Calculations on a (100)-oriented surface of ordered InP<sub>0.8</sub>As<sub>0.2</sub> in I-4m2, #119 (4.2 Å thin film) with MACE-MPA-0+D3(BJ) (machine-learned potential) yield a surface energy of 0.66 J m⁻². Calculations on 3C-SiC in F-43m with r2SCAN+D3(BJ) yield a volume per atom of 10.3 Å3/atom. Experimentally, it has a volume of 10.35 Å³/atom (diffraction). Calculations on a Hf dopant on a Zr site in ZrCuSiAs in P4/nmm, #129 (on 1 of 8 sublattice sites) with GGA-PBEsol yield an electronic DOS in a window of about ±0.4 eV centered on the Fermi energy of 0.190 states/eV per atom. Calculations on a two-dimensional crystal of ordered W<sub>0.5</sub>Mo<sub>0.5</sub>Se<sub>2</sub> in Pmmn, #59 (2-layer-thick film) with rev-vdW-DF2 yield an E<sub>vac</sub> − E<sub>CBM</sub> of 4.07 eV. With GGA-PBEsol, we obtain for the (11-20) surface of YScIn2N4 in R-3m (8.3 Å film) a surface energy of 2.08 J m⁻². Calculations on a sheet of β-InSe in P63/mmc (2 layers) with PET-MAD-S 1.6+D3(BJ) (machine-learned potential) yield a cleaving energy of 0.31 J m⁻². With LDA, we obtain for a (110)-oriented surface of RbBr in Pm-3m, #221 (16.8 Å thin film) a surface energy of 0.24 J m⁻². With GGA-PBE, we obtain for GaPO<sub>4</sub> in I-4, #82 a volume per atom of 14.8 Å3/atom. Experimentally, GaPO4 (P3121) has a volume of 12.60 Å³/atom (173 K, diffraction). Calculations on the neutral Cd self-interstitial in ordered Mg<sub>0.4</sub>Cd<sub>0.2</sub>Zn<sub>0.4</sub>O in Cm, #8 (30-site supercell) with GGA-PBEsol (remark: doubtful: it relaxed to a cell whose proportions differ from the given one's by over 8%) yield a calculated largest energy gap near the Fermi level of 0.362 eV and a calculated HOMO-LUMO gap of 0.246 eV. With MACE-MPA-0+D3(BJ) (machine-learned potential), we obtain for Y<sub>5</sub>Sc<sub>3</sub>In<sub>4</sub>N<sub>12</sub> in I-4m2, #119 a formation energy per atom of -1.22 eV atom⁻¹. With PET-MAD-S 1.6 (machine-learned potential), we obtain for a (010)-oriented surface of CaPbF<sub>4</sub> in P2<sub>1</sub>/m, #11 (7.5 Å thin film) a surface energy of 0.49 J m⁻². With GGA-PBE, we obtain for a neutral Li-on-Sn antisite (site 1 of 2) in LiSbSn<sub>2</sub>O<sub>6</sub> in R3, #146 (30-site supercell) a calculated HOMO-LUMO gap of 0.000 eV. Calculations on ordered PbS<sub>0.5</sub>Se<sub>0.5</sub> in R-3m, #166 with GGA-PBEsol yield a calculated bandgap of 0.17 eV. As measured, PbS0.5Se0.5 (alloy, Fm-3m) has a band gap of 0.33 eV (300 K). With HSE, we obtain for a (101)-oriented surface of tetragonal PtS (12.1 Å thin film) a VBM depth below vacuum of 6.11 eV. Calculations on a neutral O vacancy (site 1 of 3) in ordered Sn<sub>0.75</sub>Ge<sub>0.25</sub>O<sub>2</sub> in C2/m, #12 (vs. pure elements, 36 atoms/cell) with GGA-PBEsol yield a formation enthalpy of 4.05 eV. With WC, we obtain for a neutral O vacancy in rock-salt ZnO in Fm-3m (32-atom cell, Zn-rich) (remark: doubtful: it includes the strain energy of another functional's geometry) a formation enthalpy of 1.59 eV. With GGA-PBE, we obtain for L10 PtMn a unit-cell parameter a of 2.800 Å and a unit cell dimension c of 3.722 Å. In experiments on it, a = 2.83, c = 3.66 Å (diffraction). With GGA-PBEsol, we obtain for a neutral Mo-on-Ti antisite in Ti2MoAl in Fm-3m (32-atom cell) an average displacement of first-nearest-neighbor atoms away from the defect site of -0.028 Å and a largest atomic shift in the host crystal of 0.040 Å. Calculations on ordered Sn<sub>0.5</sub>Si<sub>0.5</sub>O<sub>2</sub> in C222<sub>1</sub>, #20 with GGA-PBEsol (remark: doubtful) yield a direction-averaged hole mass m<sub>h</sub> (harmonic mean) of 3.855 mₑ and a Poisson's ratio ν<sub>H</sub> in the Hill approximation of -0.033. Calculations on a (11-20)-oriented surface of Al<sub>2</sub>GaNP<sub>2</sub> in P3m1, #156 (3.6 Å thin film) with GGA-PBEsol yield a surface energy of 0.48 J m⁻². With PET-OMat-S+D3(BJ) (machine-learned potential), we obtain for HfTiCl8 in P2 a volume per atom of 26.2 Å3/atom. With GGA-PBEsol, we obtain for MgGeO3 in C2/m a mean interatomic distance between germanium and its 4 nearest neighbouring atoms of 1.780 Å. With WC, we obtain for Ba<sub>2</sub>CoNiO<sub>5</sub> in P4/mmm, #123 an electronic DOS in a window of about ±0.4 eV centered on the Fermi energy of 0.712 states/eV per atom, a spin polarisation of the electronic states near the Fermi level of -76.43 % and a largest atomic spin magnetic moment of 2.388 Bohr magnetons. With r²SCAN, we obtain for a neutral Ta vacancy (8-fold site) in hexagonal Ta5Si3 in P63/mcm (32-atom cell) an average displacement of first-nearest-neighbor atoms away from the defect site of -0.093 Å and a largest atomic shift in the host crystal of 0.114 Å.